Computed values

Ti₃HfN [Pmn2₁, no. 31], neutral Hf self-interstitial (Hfᵢ), 30 atoms/cell by HSE06 hybrid DFT => density of states within about 0.4 eV of the Fermi energy 0.452 states/eV per atom
Cu₂Te [C2/m, no. 12], neutral Te self-interstitial (Teᵢ), 24 atoms/cell by DFT-LDA => density of states within about 0.4 eV of the Fermi energy 0.289 states/eV per atom
FeCo3Rh4As8 [Cm] by HSE06 hybrid DFT => density of states within about 0.4 eV of the Fermi energy 0.336 states/eV per atom
CdI2-type HfTe₂, Mg-on-Hf substitution (MgHf), substitution level 1/9 by r²SCAN+rVV10 => density of states within about 0.4 eV of the Fermi energy 0.278 states/eV per atom
rock salt NpN by DFT (PBEsol) => density of states within about 0.4 eV of the Fermi energy 2.006 states/eV per atom, spin polarisation in the vicinity of the Fermi level 68.11 %, maximum local spin moment 2.349 μB; vs experimental value: ordered moment = 1.4 μB (polycrystal, for Np)
Cr₇W [R-3m, no. 166], neutral Cr vacancy (VCr) (next to 7 Cr and 1 W), 32 atoms/cell by r2SCAN meta-GGA => density of states within about 0.4 eV of the Fermi energy 0.711 states/eV per atom
Al₄ZnNi₂Ti [C2/m, no. 12], W-on-Ti substitution (WTi), substitution level 1/4 by HSE06 hybrid DFT => density of states within about 0.4 eV of the Fermi energy 0.240 states/eV per atom
Mg₁₇Ba₂ [R-3m, no. 166], neutral Mg vacancy (VMg) (12-fold site), 38 atoms/cell by r2SCAN meta-GGA => density of states within about 0.4 eV of the Fermi energy 0.501 states/eV per atom
Ge₈SiC [Imm2, no. 44], As-on-Si substitution (AsSi), substitution level 1/5 by HSE06 hybrid DFT => density of states within about 0.4 eV of the Fermi energy 0.099 states/eV per atom
NiPd₄La₂Sb₃ [P-4m2, no. 115], neutral Ni on the Sb site (NiSb) (5-fold site), 30 atoms/cell by optB88-vdW => density of states within about 0.4 eV of the Fermi energy 0.871 states/eV per atom
Zr₂ScMg₃ [C2/m, no. 12], Ti-on-Zr substitution (TiZr) (next to 3 Mg, 3 Sc and 6 Zr), substitution level 1/12 by HSE06 hybrid DFT => density of states within about 0.4 eV of the Fermi energy 0.721 states/eV per atom
ordered Ba₀.₇₅Ca₀.₂₅ [Fm-3m, no. 225], neutral Ca self-interstitial (Caᵢ), 32 atoms/cell by r²SCAN-L => density of states within about 0.4 eV of the Fermi energy 1.532 states/eV per atom
LaCu2F8 [I422], neutral Xe interstitial, 33-atom cell by DFT (PBEsol) => density of states within about 0.4 eV of the Fermi energy 0.295 states/eV per atom, spin polarisation in the vicinity of the Fermi level 2.02 %, total magnetic moment per cell 2.672 μB, maximum local spin moment 0.912 μB
CaLa2RhO6 [R-3] by r2SCAN meta-GGA => density of states within about 0.4 eV of the Fermi energy 0.370 states/eV per atom, spin polarisation in the vicinity of the Fermi level -79.76 %, maximum local spin moment 0.573 μB
Ti3Cu [P4/mmm], neutral Cu-on-Ti antisite (next to 4 Cu and 8 Ti), 32-atom cell by r2SCAN meta-GGA (remark: doubtful: the average over energy may be far from the value at the Fermi level itself, and can even change the other way) => density of states within about 0.4 eV of the Fermi energy 0.983 states/eV per atom
Cu₃Ge [P6₃/mmc, no. 194], neutral Ge vacancy (VGe), 24 atoms/cell by HSE06 hybrid DFT => density of states within about 0.4 eV of the Fermi energy 0.187 states/eV per atom
Mg2RuGa3 [R-3m], neutral Ga-on-Ru antisite, 24-atom cell by DFT (PBEsol) => density of states within about 0.4 eV of the Fermi energy 0.345 states/eV per atom
Mo₃Hf₂Ge₄ [P2₁/c, no. 14] by vdW-DF2 => density of states within about 0.4 eV of the Fermi energy 0.643 states/eV per atom
Rh₂Sb [Pnma, no. 62], neutral Rh vacancy (VRh) (site 2 of 2), 24 atoms/cell by OFR2 => density of states within about 0.4 eV of the Fermi energy 0.636 states/eV per atom
Ta₂Nb₃Ti₂C₇ [Cm, no. 8], neutral Ta on the Ti site (TaTi) (site 2 of 2), 42 atoms/cell by r²SCAN+SOC => density of states within about 0.4 eV of the Fermi energy 0.318 states/eV per atom
Al₄NiPtRu₂ [P4mm, no. 99] by HSEsol => density of states within about 0.4 eV of the Fermi energy 0.240 states/eV per atom
Ag5Au3Al6 [Amm2] by r2SCAN meta-GGA => density of states within about 0.4 eV of the Fermi energy 0.217 states/eV per atom
Ba2SrPd4Sn3 [P-4m2], neutral Pd vacancy (site 2 of 3), 30-atom cell by r2SCAN meta-GGA => density of states within about 0.4 eV of the Fermi energy 0.584 states/eV per atom
ordered Ta₁.₆Nb₀.₄C [P-1, no. 2], neutral Ta vacancy (VTa) (site 2 of 4), 30 atoms/cell by BEEF-vdW => density of states within about 0.4 eV of the Fermi energy 0.444 states/eV per atom
Fe₂Sr₂OSe₂F₂ [I4/mmm, no. 139], neutral Fe vacancy (VFe), 36 atoms/cell by r²SCAN+rVV10 => density of states within about 0.4 eV of the Fermi energy 0.191 states/eV per atom, spin polarisation in the vicinity of the Fermi level -90.12 %, total magnetic moment per cell 30 μB, maximum local spin moment 3.627 μB
RuKO₃ [R-3, no. 148] by r²SCAN+SOC => density of states within about 0.4 eV of the Fermi energy 0.370 states/eV per atom
LaGa3Al [I4mm], neutral Al interstitial, 25-atom cell by r2SCAN meta-GGA => density of states within about 0.4 eV of the Fermi energy 0.409 states/eV per atom
Zn₈Pd₄Y [C2/m, no. 12] by DFT-LDA => density of states within about 0.4 eV of the Fermi energy 0.444 states/eV per atom
Ni₃IrSc₂ [R-3m, no. 166], neutral Ir vacancy (VIr), 24 atoms/cell by AM05 => density of states within about 0.4 eV of the Fermi energy 0.912 states/eV per atom
Al₂Zr₆P [P31m, no. 157], neutral Zr on the Al site (ZrAl), 54 atoms/cell by DFT (PBEsol) => density of states within about 0.4 eV of the Fermi energy 0.934 states/eV per atom
Cu₂AgSbTe₄ [I-42m, no. 121], Bi-on-Te substitution (BiTe), substitution level 1/20 by r2SCAN meta-GGA => density of states within about 0.4 eV of the Fermi energy 0.328 states/eV per atom
ordered PtSe₁.₅Te₀.₅ [C2/m, no. 12] by r²SCAN+rVV10 => density of states within about 0.4 eV of the Fermi energy 0.281 states/eV per atom